Computed values

* Cu3AsS4 (space group P-43m): LDA cell volume per atom 17.5 Å³ per atom [measured: Cu3AsS4 (Pmn21): volume = 18.27 Å³/atom (diffraction)]
* ZnPtBa (space group P63/mmc): PET-OMat-S (machine-learned potential) (remark: without LO-TO splitting) highest Γ-point phonon frequency 166 cm-1
* ZnPd2Ni (space group Fm-3m): optB88-vdW magnetic moment 0.14 μB/atom
* Cd4SnSSe4 (space group R3m): BEEF-vdW cell volume per atom 24.5 Å³ per atom
* Be3HgS3Se (space group R3m), under uniaxial strain of +2% in the [11-20] direction, other dimensions fixed: r2SCAN (remark: without LO-TO splitting) highest Γ-point phonon frequency 639 cm-1
* BaAl2C2 (space group P-3m1): PBEsol bulk modulus B 112 GPa
* Ta2O5 (space group Cmmm): HISS+SOC calculated smallest direct gap 4.975 eV [measured: Ta2O5 (Amm2): band gap = 4.0 eV (powder, diffuse reflectance)]
* VLi3Se2Te2 (space group Cmm2): MACE-MPA-0 (machine-learned potential) (remark: without LO-TO splitting) highest Γ-point phonon frequency 401 cm-1
* PbSrNa2Br6 (space group R3): HSE06 cell volume per atom 34.3 Å³ per atom
* In2Zn2PtPdTi2 (space group P-4m2): HSE06 DOS within ~0.2 eV of EF 0.363 states/eV per atom
* AlSc2RhS6 (space group R-3): LDA (remark: doubtful: it includes the strain energy of another functional's geometry) enthalpy of mixing ΔH_mix from the R-3 end members RhAl3S6 and RhSc3S6 34.03 meV per atom
* VTi3Hf2N6 (space group P-3m1): r2SCAN+rVV10 DOS within ~0.4 eV of EF 0.484 states/eV per atom
* Pb3CGe2 (space group I-4m2): HSE06 lowest optical phonon frequency at Γ (imaginary shown as negative) 30.12 cm-1
* GaInNb4 (space group C2/m): AM05 heat of formation -0.07 eV per atom
* CaSnF6 (space group Fm-3m): r2SCAN a 8.427 Å, mass per unit volume 3.028 g/cm³, mean NN distance 2.003 Å
* Mn2Al3In (space group Fmmm): PBEsol cell volume per atom 16.7 Å³ per atom